- EuAg3Ga (space group I4mm): PBEsol+U D(E) averaged from about 0.2 eV below to about 0.2 eV above EF 0.464 states/eV per atom, spin polarization ratio near the Fermi energy 13.46 %, largest single-site spin moment (m_max) 6.752 Bohr magnetons
- Mo2Ag2Cu (space group I4mm, tetragonal), +1.6% uniaxial strain parallel to [001]: mBEEF D(E) averaged from about 0.2 eV below to about 0.2 eV above EF 0.680 states/eV per atom
- Sc3NiCu2 (space group P4/mmm, tetragonal), at the lattice parameters of Sc3NiZn2: r2SCAN D(E) averaged from about 0.2 eV below to about 0.2 eV above EF 0.707 states/eV per atom, direction-averaged Drude plasma frequency 5.150 eV, intraband plasma energy for polarisation parallel to the basal plane 5.536 eV, c-axis unscreened plasma energy 4.273 eV, ⟨ρλ⟩ (orientational average) 9.639 10⁻¹⁶ Ω m², basal-plane ρλ 8.672 10⁻¹⁶ Ω m²
- Sc2Zn (space group I4/mmm): HSE06 D(E) averaged from about 0.2 eV below to about 0.2 eV above EF 0.650 states/eV per atom, avg. Fermi velocity vF 2.977 10⁵ m/s
- LaIrSiN (space group P4/nmm, tetragonal): LAK D(E) averaged from about 0.2 eV below to about 0.2 eV above EF 0.257 states/eV per atom
- TaNb3 (space group P2/m), on the lattice of TaMo3: HSE06 D(E) averaged from about 0.2 eV below to about 0.2 eV above EF 1.113 states/eV per atom
- BaLaNi2P2 (space group P-3m1, trigonal): r2SCAN D(E) averaged from about 0.2 eV below to about 0.2 eV above EF 0.371 states/eV per atom
- Ta2NbC3 (space group Immm, orthorhombic): HSE06 D(E) averaged from about 0.2 eV below to about 0.2 eV above EF 0.261 states/eV per atom
- AlGeSi6 (space group R3, rhombohedral): HSE06 D(E) averaged from about 0.2 eV below to about 0.2 eV above EF 0.177 states/eV per atom
- HfZrCB (space group P4/mmm, tetragonal): OFR2 D(E) averaged from about 0.2 eV below to about 0.2 eV above EF 0.356 states/eV per atom, avg. Fermi velocity vF 6.791 10⁵ m/s
- ZrInSe (space group P4/nmm, tetragonal): PBEsol D(E) averaged from about 0.2 eV below to about 0.2 eV above EF 0.512 states/eV per atom
- Ti2Al (space group P6_3/mmc, hexagonal): r2SCAN+SOC D(E) averaged from about 0.2 eV below to about 0.2 eV above EF 1.026 states/eV per atom
- TaW4 (space group I4/m): HSE06 D(E) averaged from about 0.2 eV below to about 0.2 eV above EF 0.295 states/eV per atom
- ScAg (space group Cmcm, orthorhombic): r2SCAN D(E) averaged from about 0.2 eV below to about 0.2 eV above EF 0.720 states/eV per atom, avg. Fermi velocity vF 2.792 10⁵ m/s, direction-averaged Drude plasma frequency 3.032 eV, ⟨ρλ⟩ (orientational average) 19.20 10⁻¹⁶ Ω m²
- In3GaNAs3 (space group P3m1, trigonal): PBEsol D(E) averaged from about 0.2 eV below to about 0.2 eV above EF 0.115 states/eV per atom, Voigt–Reuss–Hill shear modulus 27.58 GPa, E_VRH 72.73 GPa, C11 100.5 GPa, C12 50.63 GPa, C13 41.73 GPa
- 1T-PdSe2 (space group P-3m1): r2SCAN+D3(BJ) D(E) averaged from about 0.2 eV below to about 0.2 eV above EF 0.382 states/eV per atom, avg. Fermi velocity vF 5.567 10⁵ m/s
- TiRhZn (space group C2/c, monoclinic): HSE06 D(E) averaged from about 0.2 eV below to about 0.2 eV above EF 0.416 states/eV per atom, Voigt–Reuss–Hill shear modulus 54.30 GPa, E_VRH 146.7 GPa, νH 0.351, polycrystalline longitudinal sound velocity 5.344 km/s, vt (polycrystal) 2.563 km/s
- ordered SnSi1.5Ge0.5C2 (space group R3m, rhombohedral), at a pressure of 4.5 GPa: r2SCAN D(E) averaged from about 0.2 eV below to about 0.2 eV above EF 0.098 states/eV per atom
- BaAgSn (space group P4/nmm): WC D(E) averaged from about 0.2 eV below to about 0.2 eV above EF 0.695 states/eV per atom
- TiMoN (space group P4/mmm, tetragonal): SCAN+rVV10 D(E) averaged from about 0.2 eV below to about 0.2 eV above EF 0.765 states/eV per atom, avg. Fermi velocity vF 4.234 10⁵ m/s
- NbMo (space group Imma, orthorhombic): optB88-vdW D(E) averaged from about 0.2 eV below to about 0.2 eV above EF 0.610 states/eV per atom, avg. Fermi velocity vF 6.713 10⁵ m/s
- Cu2Sb-type MnAlGe (space group P4/nmm), +1% uniaxial strain along [001]: r2SCAN-L D(E) averaged from about 0.2 eV below to about 0.2 eV above EF 0.341 states/eV per atom, spin polarization ratio near the Fermi energy 29.33 %, largest single-site spin moment (m_max) 2.284 Bohr magnetons [observed: unstrained MnAlGe (P4/nmm): ordered moment 1.4 μB (powder, for Mn, neutron diffraction)]
- W6PtAg (space group Pm-3): HSE12s+SOC D(E) averaged from about 0.2 eV below to about 0.2 eV above EF 0.765 states/eV per atom
- Mo3Ag (space group Cmmm, orthorhombic): SCAN D(E) averaged from about 0.2 eV below to about 0.2 eV above EF 0.600 states/eV per atom, avg. Fermi velocity vF 6.140 10⁵ m/s